Simulation summary

With DFT-PBE, we obtain for the Ag epilayer grown at 100 monolayers/s on a +2%-strained Ag(100) substrate held at 410 K an E_diff (terrace) of 0.469 eV and a step-down barrier E_down of 0.453 eV.

Calculations on Ce7N8Te2 in C2/m with r2SCAN+rVV10 yield a ρ_calc of 6.96 g/cm^3 and a cohesive energy per atom of 6.06 eV/atom.

Calculations on LiSrCuSe2 in Pnma with r2SCAN+rVV10 yield a magnetic moment of 0.00 μB/atom.

Calculations on CaZn3C2O8 in P21/m with DFT (r2SCAN) yield a magnetic moment of 0.00 μB/atom.

Calculations on NaLa2H2S2 (0001) in R-3m (another cut) with DFT (r2SCAN) yield an E_surf of 0.73 J m-2.

Calculations on BaNd2CoS5 in I4/mcm with DFT (r2SCAN) yield a particle elongation (Gibbs–Wulff construction) of 1, an equilibrium crystal shape (ECS) flatness of 1.1, a percentage of total facet area from the dominant form in the equilibrium morphology of 31 %, a surface energy weighted by Wulff facet area fractions of 0.71 J m-2, a ΔE_f (5 nm particle) of -1.870 eV/atom and a sphericity of the equilibrium crystal shape of 0.96.

Calculations on Pt5TlP in P4/mmm with DFT (r2SCAN) yield a ρ_calc of 17.82 g/cm^3, an energy relative to competing phases of -9 meV/atom, a cohesive energy per atom of 5.13 eV/atom and an electronic density of states at the Fermi level N(E_F) of 0.19 per eV per atom.

With our DFT code (PBEsol), we obtain for TiN: the TiN(001) surface with 2 O and 1 H added, and 1 N removed, structure 5b3687 an energy relative to the initial configuration of 0.39 eV.

Calculations on NaCaVO4 in Cmcm with DFT (r2SCAN) yield a ρ_calc of 3.05 g/cm^3 and a cohesive energy per atom of 5.59 eV/atom.

With VASP (PBE), we obtain for a layer of Ga2AsSb on +0.6%-strained GaInAs2, starting with the cation plane (remark: positive if it keeps its carrier in the second material) a VB offset of -0.294 eV and a conduction-band discontinuity ΔE_C of 0.229 eV.

Calculations on SnO, doped with 10^18.21 cm⁻³ Tl, grown at 550 °C with anion share 1 with VASP (PBEsol) (remark: in holes, at the solubility limit) yield a doping limit in cm⁻³ (log10) of 19.76.

With hybrid DFT (HSE06), we obtain for Sc on Mg's site in Mg2OsH6 in Fm-3m an E_A − E_VBM of the defect (HSE06) of 4.64 eV.

With DFT (r2SCAN), we obtain for Hf4Ga2C3 in R-3m a ρ_calc of 11.28 g/cm^3, a cohesive energy per atom of 6.87 eV/atom and an electronic density of states at the Fermi level N(E_F) of 0.149 per eV per atom.

When YTaO4 (P2/c) is measured, the volume is 12.25 Å³/atom (diffraction). Calculations on M'-type YTaO4 with DFT (r2SCAN) yield a V/N of 12.3 Å3/atom.

With RPBE, we obtain for Ag3Au on Pt(111) at 400 °C and 10000 Pa a lowest energy of exchange with the subsurface layer of 0.33 eV, an activation energy for O + H of 0.80 eV and an activation barrier for OH + H of 0.41 eV.

With DFT (r2SCAN), we obtain for LaTeF in P63/mmc a ρ_calc of 6.49 g/cm^3, an energy relative to competing phases of 9 meV/atom and a cohesive energy per atom of 5.42 eV/atom.

With r2SCAN+D3, we obtain for La2BrClF4 in R3m a calculated minimum direct band gap of 4.64 eV.

Calculations on NiTaNbSe6 in R3m with r2SCAN+rVV10 yield a formation energy per atom of -0.74 eV/atom.

With DFT (r2SCAN), we obtain for MgCu2-type BaPt2 (331) an E_surf of 1.01 J m-2.

With DFT (r2SCAN), we obtain for TiReCoSi in F-43m a ρ_calc of 10.45 g/cm^3 and a cohesive energy per atom of 5.89 eV/atom.

With r2SCAN+rVV10, we obtain for CuReO4 (114) in I-4 (remark: perhaps lowered by a distortion) an E_surf of 0.49 J m-2.

Calculations on HfO2: monoclinic HfO2 with 2 C and 1 N added, and 1 O removed, in charge state +1, structure 159c12 with our DFT code (PBEsol) yield an energy relative to the initial configuration of 0.42 eV.

When NaInO2 (R-3m) is measured, the band gap is 3.9 eV (rhombohedral delafossite, powder, diffuse reflectance spectroscopy). With hybrid DFT (HSE06), we obtain for NaInO2 in R-3m a calculated energy gap of 3.60 eV.

With HSE (33% exact exchange) with PBEsol spin-orbit shift, we obtain for a solid solution of 20 mol% AlSb in GaSb, Be-doped at a level of 10^19.87 cm⁻³, grown under hydrogen (10^−3 bar, 700 °C, anion share 0.92) and thermally annealed at 350 °C an acceptor ionisation energy of 0.0146 eV.

Calculations on Ag2ZnIBr3 in R-3m (ion: Ag, by: vacancy, directions: 3) with r2SCAN+rVV10 (on a learned potential's structures, which DFT didn't relax again where its forces were small, with any size correction from that potential's own relaxations) yield a 3D percolation barrier for vacancy-mediated Ag migration of 0.16 eV.

With DFT (r2SCAN), we obtain for NaAlSiO4 in Pnma a calculated minimum direct band gap of 5.97 eV.

Calculations on SrRu3C (110) in Pm-3m with DFT (r2SCAN) yield a WF of 3.19 eV.

With DFT (r2SCAN), we obtain for Mo6SbS8 (01-12) in R-3 an E_surf of 0.50 J m-2.

Calculations on Tl3PaS4 (100) in I-43m with HSE06, with the vacuum from r2SCAN+rVV10 yield an ionisation energy (IE) of the most stable crystal face calculated with HSE06 of 6.10 eV and an EA (HSE06) of 4.52 eV.

Calculations on Be-doped GaAs (10^17.8 cm⁻³) grown at 600 °C with an anion share of 0.6 with our DFT code (r2SCAN) yield a log₁₀ of the free-hole density n_h in cm⁻³ of 17.75, a log10 of the solid solubility limit in atoms/cm³ of 20.48 and a supersaturation in energy terms of -1.02 eV.

Calculations on BiWO4Cl in P4/nmm with HSE06+D3 yield a calculated minimum direct band gap of 3.18 eV, a ρ_calc of 7.46 g/cm^3 and an energy relative to competing phases of 78 meV/atom.

Calculations on BaTh2Au2 (110) in I4/mmm with DFT (r2SCAN) yield an E_surf of 0.89 J m-2.